DFT results

InGa6P7 [R3m], Al substituting for Ga (site 1 of 6), 1 in 18 / PBEsol (remark: doubtful: it relaxed to a cell whose proportions differ from the given one's by over 8%) / calculated maximum bandgap in the neighbourhood of the Fermi energy 1.158 eV / calculated HOMO-LUMO gap 1.158 eV
rhombohedral HgK2Cs2As2 [R-3m] / r²SCAN+D3(BJ)-ATM / calculated maximum bandgap in the neighbourhood of the Fermi energy 0.993 eV / calculated HOMO-LUMO gap 0.993 eV
CuCNS [P63mc], Sc substituting for Cu, 1 in 8 / r²SCAN+D3(BJ) / calculated maximum bandgap in the neighbourhood of the Fermi energy 1.584 eV / calculated HOMO-LUMO gap 0.024 eV; vs experiment: undoped CuCNS (P63mc): band gap = 3.6 eV
orthorhombic Sc2S2Se [Immm] / PBEsol / calculated maximum bandgap in the neighbourhood of the Fermi energy 1.021 eV / calculated HOMO-LUMO gap 1.021 eV
trigonal GaInF6 [P-31c], neutral indium-on-gallium antisite (In_Ga), 48-atom cell / BEEF-vdW / calculated maximum bandgap in the neighbourhood of the Fermi energy 4.731 eV / calculated HOMO-LUMO gap 4.731 eV
rhombohedral CdThNAs [R-3m], sulfur on the nitrogen site (S_N), 1 in 8 / r²SCAN+D4 / calculated maximum bandgap in the neighbourhood of the Fermi energy 0.365 eV / calculated HOMO-LUMO gap 0.365 eV
tetragonal Na2CsSbSe4 [I-42m], phosphorus on the selenium site (P_Se), 1 in 16 / HISS / calculated maximum bandgap in the neighbourhood of the Fermi energy 1.993 eV / calculated HOMO-LUMO gap 1.993 eV / total magnetic moment per cell 1 Bohr magnetons / highest spin magnetic moment among all atomic sites 0.518 Bohr magnetons
SrCaNI [P63mc] / HSE06 / calculated maximum bandgap in the neighbourhood of the Fermi energy 3.087 eV / calculated HOMO-LUMO gap 3.087 eV
V2SiO5 [I41/amd] / HSE06 / calculated maximum bandgap in the neighbourhood of the Fermi energy 2.282 eV / calculated HOMO-LUMO gap 2.282 eV / highest spin magnetic moment among all atomic sites 1.676 Bohr magnetons
monoclinic Al4Sc3YN8 [Cm], neutral vacant scandium site (Va_Sc) (site 2 of 3), 64-atom cell / HLE16 / calculated maximum bandgap in the neighbourhood of the Fermi energy 1.516 eV / calculated HOMO-LUMO gap 0.000 eV
monoclinic CdPb4STe4 [C2/m], neutral vacant lead site (Va_Pb) (next to 6 Te), 30-atom cell / revPBE0 (remark: doubtful: the moment doesn't fit the electron count, so bands are partly filled on this k-mesh) / calculated maximum bandgap in the neighbourhood of the Fermi energy 1.114 eV / calculated HOMO-LUMO gap 0.000 eV / total magnetic moment per cell 1.5 Bohr magnetons / highest spin magnetic moment among all atomic sites 0.162 Bohr magnetons
orthorhombic CuLaBaS2Se [Cmcm] / PBEsol / calculated maximum bandgap in the neighbourhood of the Fermi energy 1.177 eV / calculated HOMO-LUMO gap 1.177 eV
wurtzite indium phosphide [P63mc], bismuth on the indium site (Bi_In), 1 in 24 / r²SCAN+D3(BJ) / calculated maximum bandgap in the neighbourhood of the Fermi energy 0.721 eV / calculated HOMO-LUMO gap 0.721 eV; vs experiment: InP (P63mc): band gap = 1.42 eV (nanostructure, 300 K, photoluminescence)
monoclinic Ge4S2SeTe [Cc] / r2SCAN / calculated maximum bandgap in the neighbourhood of the Fermi energy 0.974 eV / calculated HOMO-LUMO gap 0.974 eV
monoclinic V3Ba2O9 [P21] / HSE06 / calculated maximum bandgap in the neighbourhood of the Fermi energy 2.887 eV / calculated HOMO-LUMO gap 2.887 eV / highest spin magnetic moment among all atomic sites 0.781 Bohr magnetons
triclinic lithium tantalate (LiTaO3) [P-1] / r²SCAN0 / calculated maximum bandgap in the neighbourhood of the Fermi energy 7.108 eV / calculated HOMO-LUMO gap 7.108 eV; vs experiment: LiTaO3 (R3c): band gap = 4.7 eV